Relaxed structures from a DFT study of interstitial Si in LaAlO3 (R-3c)

They can include metastable forms and reference structures, such as a clean host or a free molecule. Learned potentials proposed many of the starting structures, and made any amorphous part.

A periodic cell (Al16La16O48Si), relaxed in HSE06 with forces of up to 0.11 eV/Å left:
81
Lattice="-5.3688 3.0997 8.7405 -5.3688 -3.0997 -8.7405 0 -6.1993 8.7405" pbc="T T T"
La -5.84 -3.388 -5.073
O -5.242 -4.713 -3.204
O -4.115 -2.18 -3.234
O -6.85 -2.392 -3.111
Al -5.352 -3.107 -2.092
La -5.337 -6.219 -1.082
O -3.922 -3.776 -1.13
La -2.648 -1.551 -1.089
La -8.042 -1.53 -1.051
O -6.601 -4.052 -1.043
O -5.463 -1.618 -0.99
Al -8.026 -4.652 0.035
Al -2.678 -4.568 -0.015
Al -5.298 -0.046 -0.01
O -5.361 -7.635 0.94
O -7.927 -3.052 1.031
O -2.606 -3.014 0.982
O -4.076 -5.266 1.094
La -5.366 -3.121 1.112
O -9.473 -0.921 1.141
O -6.757 -0.623 1.096
O -1.436 -0.638 1.127
O -6.789 -5.462 1.201
O -4.113 -0.842 1.173
Al -5.376 -6.196 2.19
Al -8.016 -1.605 2.187
Al -2.739 -1.6 2.161
Si -9.338 0.743 2.239
O -1.315 -2.457 3.198
O -6.612 -2.279 3.209
O -6.641 -7.144 3.306
O -3.911 -6.877 3.261
La -8.023 -4.665 3.279
La -2.663 -4.673 3.278
O -9.308 -2.52 3.299
O -3.959 -2.527 3.256
La -5.384 -0.005 3.267
O -5.453 -4.725 3.358
O -8.126 -0.096 3.404
O -2.864 -0.091 3.383
Al -5.367 -3.119 4.359
Al -8.016 1.56 4.424
O -7.944 -6.155 5.388
La -5.359 -6.236 5.446
O -2.567 -6.158 5.395
O -6.797 -3.722 5.426
O -5.251 -1.506 5.395
O -9.478 -3.994 5.528
O -4.104 -3.936 5.548
O -1.422 -3.757 5.497
La -8.068 -1.559 5.477
La -2.733 -1.612 5.54
O -6.794 0.713 5.541
O -4.132 0.952 5.488
Al -8.043 -4.662 6.483
Al -2.663 -4.683 6.572
Al -5.362 0.011 6.563
O -6.547 -5.376 7.5
O -9.274 -5.578 7.642
O -3.899 -5.626 7.643
O -1.239 -5.41 7.573
La -5.285 -3.062 7.596
O -8.147 -3.047 7.582
O -6.604 -0.91 7.638
O -3.922 -0.735 7.589
O -2.769 -3.17 7.746
O -5.455 1.495 7.738
Al -5.37 3.093 8.741
La -7.568 -4.38 9.453
O -5.171 -4.578 9.747
La -2.63 -4.66 9.86
O -6.713 -2.217 9.933
O -4.072 -2.142 9.876
La -5.367 0.005 9.853
Al -5.291 -3.075 10.972
O -6.59 -4.042 12.012
O -3.912 -3.83 11.956
O -5.425 -1.661 12.154
Al -2.732 -4.624 13.146
Al -5.348 -0.101 13.146
La -5.369 -3.113 14.236

A periodic cell (Al16La16O48Si, charge +4), relaxed in DD-RSH-CAM with forces of up to 0.20 eV/Å left:
81
Lattice="-5.3688 3.0997 8.7405 -5.3688 -3.0997 -8.7405 0 -6.1993 8.7405" pbc="T T T"
La -5.591 -3.092 -5.458
O -5.251 -4.605 -3.342
O -6.706 -2.323 -3.269
O -4.073 -2.089 -3.073
Al -5.393 -3.057 -2.148
O -6.715 -3.989 -1.176
La -5.427 -6.198 -1.091
La -8.071 -1.568 -1.136
O -4.048 -3.786 -1.037
La -2.708 -1.528 -1.046
O -5.632 -1.536 -0.889
Al -2.702 -4.664 -0.011
Al -8.036 -4.63 0.014
O -9.445 -1.025 0.869
O -6.705 -5.537 1.005
O -7.743 -3.088 1.1
La -5.32 -3.142 1.067
O -2.55 -3.149 1.056
O -4.004 -0.855 1.071
O -1.336 -0.775 1.089
O -5.25 -7.794 1.152
O -4.04 -5.345 1.164
O -6.86 -0.37 1.591
Al -8.303 -1.721 2.068
Al -2.601 -1.656 2.112
Al -5.394 -6.151 2.212
O -9.457 -2.616 3.112
O -5.636 -4.454 3.224
O -4.012 -2.377 3.204
O -8.726 -0.023 3.248
O -6.721 -6.964 3.261
La -8.073 -4.696 3.28
La -2.706 -4.603 3.275
O -1.351 -2.337 3.293
Si -7.152 -0.004 3.264
La -4.703 0.001 3.287
O -2.586 -0.002 3.283
O -4.086 -6.701 3.438
O -6.88 -1.707 3.473
Al -7.972 -7.641 4.445
Al -5.304 -3.074 4.444
Al -2.922 -7.58 4.486
O -6.886 0.368 4.94
O -9.413 -3.959 5.39
O -4.004 -4.026 5.369
O -2.379 -6.209 5.453
O -7.919 -6.147 5.495
La -5.431 -6.126 5.521
O -1.337 -3.764 5.55
O -6.711 -3.721 5.533
O -5.06 -1.575 5.496
O -4.003 0.858 5.491
La -8.197 -1.659 5.602
La -2.582 -1.62 5.551
Al -2.668 -4.67 6.543
Al -8.072 -4.637 6.561
Al -5.307 -0.082 6.554
O -5.643 1.53 7.44
O -4.015 -5.561 7.535
O -6.721 -0.894 7.522
O -9.422 -5.515 7.585
O -8.261 -3.103 7.645
La -5.354 -3.099 7.649
O -2.866 -3.102 7.65
O -1.348 -5.314 7.73
O -6.718 -5.309 7.766
O -4.011 -0.639 7.761
Al -5.396 3.053 8.701
Al -5.314 -6.12 8.751
La -2.583 -4.588 9.743
La -8.2 -4.55 9.681
O -5.058 -4.615 9.792
O -6.714 -2.477 9.757
La -5.435 -0.081 9.774
O -4.002 -2.172 9.932
Al -5.306 -3.127 10.851
O -6.892 -4.498 11.805
O -4.011 -3.826 12.091
O -5.644 -1.755 12.073
Al -5.396 -0.053 13.081
La -5.317 -3.063 14.227

A periodic cell (Al16La16O48Si, charge +3, net moment 1 μB), relaxed in DD-RSH-CAM with forces of up to 0.23 eV/Å left:
81
Lattice="-5.3688 3.0997 8.7405 -5.3688 -3.0997 -8.7405 0 -6.1993 8.7405" pbc="T T T"
La -5.417 -3.107 -5.452
Al -2.753 -1.53 -4.297
O -6.602 -2.342 -3.375
O -5.313 -4.714 -3.191
O -3.954 -2.399 -3.231
Al -5.372 -3.088 -2.167
O -6.806 -3.857 -1.153
La -5.493 -6.158 -1.14
La -8.093 -1.576 -1.091
La -2.707 -1.561 -1.063
O -5.513 -1.504 -1.091
O -4.121 -3.778 -0.955
Al -2.704 -4.593 -0.021
Al -5.384 -0.013 -0.028
Al -0.073 -0.044 -0.018
O -6.693 -5.498 0.969
O -9.388 -0.871 0.951
O -4.04 -5.409 1.137
O -2.598 -3.15 1.143
La -5.361 -3.135 1.116
O -4.027 -0.844 1.065
O -1.317 -0.837 1.108
O -5.377 -7.799 1.165
O -7.923 -3.135 1.174
O -6.769 -0.583 1.226
Al -5.438 -6.18 2.222
Al -8.113 -1.611 2.181
Al -2.624 -1.608 2.158
Si -6.65 0.701 2.345
O -8.107 0.172 3.046
O -6.817 -6.908 3.235
O -5.527 -4.601 3.206
O -2.584 0.019 3.24
La -8.066 -4.671 3.282
La -2.727 -4.644 3.293
O -3.98 -2.455 3.276
O -9.439 -2.266 3.253
O -4.144 -6.89 3.437
O -1.35 -2.298 3.363
O -6.738 -2.206 3.41
La -4.832 -0.337 3.747
Al -7.998 -7.71 4.408
Al -5.396 -3.196 4.404
O -9.361 -3.967 5.307
O -6.632 0.676 5.303
O -4.02 -4.05 5.371
O -2.564 -6.271 5.533
O -7.989 -6.248 5.533
La -5.41 -6.201 5.487
O -6.697 -3.904 5.501
O -1.317 -3.897 5.519
La -8.052 -1.568 5.472
La -2.544 -1.638 5.545
O -5.224 -1.68 5.636
O -3.885 0.712 5.625
Al -8.078 -4.655 6.484
Al -2.717 -4.681 6.572
Al -5.4 -0.003 6.649
O -8.233 -3.027 7.542
O -9.527 -5.375 7.566
La -5.382 -3.093 7.644
O -2.8 -3.041 7.562
O -6.818 -0.737 7.578
O -5.51 1.606 7.556
O -4.112 -5.383 7.682
O -6.808 -5.339 7.739
O -1.45 -5.359 7.778
O -4.138 -0.698 7.864
Al -2.718 -1.555 8.764
La -8.43 -4.43 9.465
O -6.682 -2.384 9.681
La -5.41 0 9.849
La -2.658 -4.667 9.854
O -3.985 -2.438 9.894
O -5.538 -4.763 10.006
Al -5.373 -3.061 10.922
O -6.884 -3.976 11.803
O -5.509 -1.56 11.964
O -4.135 -3.886 12.163
Al -5.367 -0.024 13.103
La -5.367 -3.118 14.218

A periodic cell (Al16La16O48Si, charge +2), relaxed in DD-RSH-CAM:
81
Lattice="-5.3688 3.0997 8.7405 -5.3688 -3.0997 -8.7405 0 -6.1993 8.7405" pbc="T T T"
La -5.401 -3.101 -5.459
Al -2.745 -1.536 -4.321
O -6.597 -2.321 -3.368
O -5.326 -4.705 -3.203
O -3.952 -2.399 -3.232
Al -5.373 -3.088 -2.167
O -6.815 -3.853 -1.158
La -5.475 -6.166 -1.135
La -8.087 -1.561 -1.073
La -2.713 -1.554 -1.071
O -5.495 -1.509 -1.087
O -4.131 -3.793 -0.96
Al -2.711 -4.595 -0.019
Al -0.075 -0.037 -0.016
O -6.69 -5.505 0.955
O -9.431 -0.9 0.966
O -4.03 -5.419 1.143
La -5.361 -3.119 1.13
O -2.615 -3.133 1.122
O -4.049 -0.835 1.091
O -1.343 -0.825 1.084
O -6.831 -0.57 1.144
O -5.36 -7.802 1.169
O -7.921 -3.133 1.175
Al -5.437 -6.183 2.216
Al -8.108 -1.59 2.177
Al -2.62 -1.608 2.151
Si -6.55 0.643 2.411
O -8.143 0.176 3.032
O -6.821 -6.897 3.227
O -5.539 -4.605 3.198
O -2.531 0.027 3.232
La -8.075 -4.664 3.282
La -2.721 -4.66 3.289
O -3.959 -2.51 3.27
O -9.42 -2.281 3.265
O -1.328 -2.304 3.331
O -4.157 -6.881 3.448
O -6.722 -2.208 3.393
La -4.751 -0.379 3.817
Al -7.989 -7.7 4.405
Al -5.403 -3.213 4.401
O -9.383 -3.964 5.331
O -6.641 0.68 5.329
O -4.041 -4.072 5.378
O -2.556 -6.27 5.524
O -7.997 -6.231 5.508
La -5.416 -6.205 5.491
O -6.722 -3.9 5.476
O -1.337 -3.883 5.507
La -8.029 -1.56 5.46
La -2.546 -1.639 5.548
O -5.259 -1.708 5.681
O -3.878 0.756 5.672
Al -8.084 -4.653 6.485
Al -2.717 -4.682 6.57
Al -5.41 0.004 6.669
O -9.506 -5.393 7.581
O -8.216 -3.034 7.553
O -2.818 -3.039 7.56
O -6.832 -0.726 7.584
O -5.529 1.612 7.565
O -4.095 -5.404 7.681
O -6.792 -5.341 7.685
La -5.387 -3.104 7.661
O -1.435 -5.333 7.771
O -4.146 -0.689 7.879
Al -5.4 -6.201 8.718
Al -2.719 -1.554 8.765
La -8.377 -4.463 9.509
O -6.683 -2.34 9.688
O -5.569 -4.706 9.916
La -2.678 -4.677 9.867
O -3.985 -2.427 9.9
La -5.416 -0.002 9.859
Al -5.388 -3.075 10.915
O -6.912 -3.945 11.779
O -5.496 -1.57 11.976
O -4.129 -3.9 12.147
Al -5.367 -0.025 13.104
La -5.362 -3.142 14.21

A periodic cell (Al16La16O48Si, charge +1, net moment 1 μB), relaxed in DD-RSH-CAM:
81
Lattice="-5.3688 3.0997 8.7405 -5.3688 -3.0997 -8.7405 0 -6.1993 8.7405" pbc="T T T"
La -5.759 -3.32 -5.138
Al -2.662 -1.55 -4.317
O -5.264 -4.685 -3.241
O -4.09 -2.19 -3.191
O -6.816 -2.39 -3.147
Al -5.357 -3.112 -2.096
La -5.326 -6.212 -1.079
O -6.625 -4.05 -1.064
O -3.958 -3.807 -1.104
La -2.657 -1.578 -1.084
La -8.031 -1.531 -1.071
O -5.466 -1.631 -0.981
Al -8.027 -4.652 0.031
Al -2.68 -4.563 -0.015
Al -5.285 -0.067 -0.011
Al -0.02 -0.022 -0.011
O -7.959 -3.023 1.015
O -2.633 -3.037 1.016
O -5.301 -7.762 1.11
O -4.048 -5.327 1.104
La -5.36 -3.118 1.11
O -1.461 -0.663 1.095
O -6.769 -0.614 1.097
O -6.75 -5.481 1.161
O -4.122 -0.852 1.189
O -9.537 -0.802 1.275
Al -5.388 -6.188 2.207
Al -8.022 -1.603 2.199
Al -2.735 -1.597 2.172
O -1.3 -2.401 3.22
O -6.616 -2.254 3.214
O -6.684 -7.107 3.305
O -4.01 -7.022 3.26
La -8.027 -4.68 3.288
O -5.424 -4.722 3.343
La -2.658 -4.675 3.27
O -9.303 -2.538 3.299
O -3.952 -2.514 3.282
La -5.372 0.006 3.266
O -8.265 -0.073 3.376
O -2.818 -0.089 3.384
Al -5.367 -3.118 4.358
O -7.978 -6.168 5.406
O -2.578 -6.155 5.374
O -6.806 -3.748 5.396
O -5.267 -1.523 5.416
La -5.357 -6.235 5.462
O -9.492 -3.985 5.537
O -1.428 -3.75 5.499
La -8.064 -1.567 5.479
La -2.735 -1.613 5.534
O -6.775 0.718 5.504
O -4.112 0.919 5.496
O -4.111 -3.938 5.557
Al -8.052 -4.664 6.47
Al -2.663 -4.684 6.57
Al -5.36 0.009 6.562
O -6.527 -5.39 7.475
O -3.883 -5.647 7.647
O -1.222 -5.378 7.596
O -8.126 -3.029 7.551
La -5.265 -3.034 7.568
O -6.635 -0.857 7.633
O -3.945 -0.763 7.597
O -9.27 -5.559 7.673
O -2.78 -3.174 7.745
O -5.413 1.5 7.747
La -7.472 -4.341 9.387
O -5.137 -4.584 9.75
La -2.656 -4.668 9.855
O -6.673 -2.187 9.913
O -4.035 -2.151 9.91
La -5.364 -0.012 9.857
Si -9.263 -5.391 10.854
Al -5.284 -3.066 10.983
O -6.633 -4.032 11.979
O -3.952 -3.849 11.989
O -5.441 -1.652 12.155
Al -2.732 -4.631 13.148
Al -5.355 -0.089 13.147
La -5.363 -3.113 14.224

A periodic cell (Al16La16O48Si), relaxed in DD-RSH-CAM with forces of up to 0.10 eV/Å left:
81
Lattice="-5.3688 3.0997 8.7405 -5.3688 -3.0997 -8.7405 0 -6.1993 8.7405" pbc="T T T"
La -5.851 -3.383 -5.07
O -5.252 -4.714 -3.203
O -4.107 -2.193 -3.233
O -6.848 -2.386 -3.11
Al -5.35 -3.106 -2.087
La -5.334 -6.222 -1.079
O -3.926 -3.785 -1.129
La -2.649 -1.551 -1.086
O -6.604 -4.043 -1.039
O -5.451 -1.617 -0.993
La -8.04 -1.523 -1.049
Al -8.024 -4.651 0.037
Al -2.678 -4.564 -0.016
Al -5.295 -0.052 -0.01
Al -0.002 -0.005 0.002
O -5.387 -7.637 0.943
O -7.936 -3.056 1.035
O -2.616 -3.019 0.988
O -4.071 -5.277 1.091
La -5.366 -3.122 1.11
O -9.462 -0.912 1.141
O -1.433 -0.652 1.122
O -6.748 -0.635 1.094
O -6.785 -5.455 1.201
O -4.108 -0.841 1.169
Al -5.377 -6.197 2.189
Al -8.015 -1.612 2.184
Al -2.743 -1.602 2.157
Si -9.325 0.737 2.251
O -1.316 -2.457 3.199
O -6.616 -2.28 3.21
O -6.649 -7.131 3.309
O -3.916 -6.892 3.264
La -8.023 -4.668 3.279
La -2.664 -4.676 3.278
O -9.311 -2.51 3.303
O -3.965 -2.518 3.256
La -5.379 0.001 3.262
O -5.441 -4.724 3.355
O -8.116 -0.084 3.389
O -2.867 -0.086 3.376
Al -5.369 -3.12 4.357
Al -8.013 1.565 4.429
O -7.957 -6.156 5.392
La -5.359 -6.245 5.444
O -2.577 -6.16 5.4
O -6.795 -3.733 5.421
O -5.261 -1.508 5.398
O -9.474 -3.986 5.527
O -4.101 -3.93 5.549
O -1.419 -3.769 5.497
La -8.073 -1.559 5.477
La -2.739 -1.612 5.542
O -6.79 0.717 5.537
O -4.13 0.947 5.484
Al -8.046 -4.662 6.477
Al -2.663 -4.686 6.573
Al -5.362 0.014 6.562
O -6.55 -5.382 7.498
O -9.281 -5.565 7.642
O -3.902 -5.618 7.647
O -1.244 -5.418 7.574
La -5.281 -3.059 7.596
O -8.138 -3.045 7.578
O -6.608 -0.895 7.639
O -3.924 -0.74 7.588
O -2.758 -3.168 7.743
O -5.443 1.498 7.734
La -7.562 -4.379 9.445
O -5.173 -4.584 9.755
La -2.63 -4.665 9.866
O -6.713 -2.217 9.933
O -4.067 -2.153 9.873
La -5.365 0.006 9.852
Al -5.287 -3.072 10.975
O -6.591 -4.03 12.018
O -3.917 -3.833 11.959
O -5.415 -1.656 12.148
Al -2.736 -4.619 13.146
Al -5.349 -0.106 13.147
La -5.369 -3.11 14.235

A periodic cell (Al16La16O48Si, charge +1, atomic moments summing to 0.7 μB), relaxed in r2SCAN:
81
Lattice="-5.3688 3.0997 8.7405 -5.3688 -3.0997 -8.7405 0 -6.1993 8.7405" pbc="T T T"
La -5.375 -3.106 -5.49
Al -2.716 -1.545 -4.355
O -4.074 -2.323 -3.359
O -6.728 -2.403 -3.265
O -5.334 -4.704 -3.242
Al -5.357 -3.103 -2.193
La -5.446 -6.183 -1.16
O -6.656 -3.932 -1.057
O -3.965 -3.76 -1.125
La -2.695 -1.565 -1.113
La -8.067 -1.55 -1.108
O -5.43 -1.533 -1.123
Al -5.355 -0.021 -0.052
Al -2.694 -4.609 -0.037
Al -0.066 -0.051 -0.039
O -4.153 -5.36 1
O -1.451 -0.767 0.97
O -6.862 -0.652 0.997
O -5.418 -7.81 1.135
O -6.814 -5.561 1.078
O -7.96 -3.145 1.149
La -5.37 -3.1 1.101
O -2.641 -3.147 1.109
O -9.52 -0.942 1.066
O -4.114 -0.899 1.14
Al -2.618 -1.608 2.132
Al -5.431 -6.179 2.194
Al -8.085 -1.605 2.17
Si -6.618 0.676 2.26
O -8.155 0.098 3.108
O -5.471 -4.609 3.19
O -1.212 -2.256 3.199
O -2.535 0.017 3.222
O -6.652 -6.98 3.335
O -4.003 -6.837 3.278
La -8.063 -4.67 3.264
La -2.683 -4.68 3.255
O -9.298 -2.364 3.346
O -6.611 -2.196 3.271
O -3.865 -2.49 3.353
La -4.815 -0.337 3.715
Al -7.98 -7.712 4.387
Al -5.385 -3.194 4.379
O -9.492 -4.009 5.442
O -6.816 -3.838 5.362
O -1.438 -3.839 5.374
La -8.034 -1.562 5.441
O -6.748 0.618 5.42
O -2.598 -6.27 5.507
O -7.979 -6.217 5.47
La -5.379 -6.231 5.454
O -4.135 -4.086 5.464
La -2.586 -1.601 5.524
O -5.272 -1.683 5.624
O -3.986 0.855 5.567
Al -8.058 -4.662 6.476
Al -2.703 -4.681 6.54
Al -5.382 -0.011 6.632
O -8.146 -3.049 7.53
O -9.386 -5.517 7.608
O -6.639 -5.32 7.573
O -1.29 -5.303 7.614
La -5.384 -3.123 7.649
O -2.768 -3.063 7.562
O -5.499 1.575 7.576
O -3.949 -5.482 7.727
O -6.667 -0.816 7.689
O -3.984 -0.653 7.714
Al -2.699 -1.561 8.748
La -8.433 -4.436 9.518
O -5.395 -4.687 9.849
La -2.692 -4.682 9.839
O -6.793 -2.405 9.806
O -4.096 -2.328 9.778
La -5.383 -0.034 9.818
Al -5.363 -3.081 10.907
O -6.702 -3.928 11.998
O -3.97 -3.837 12.014
O -5.418 -1.554 11.962
Al -5.36 -0.023 13.081
La -5.364 -3.139 14.189
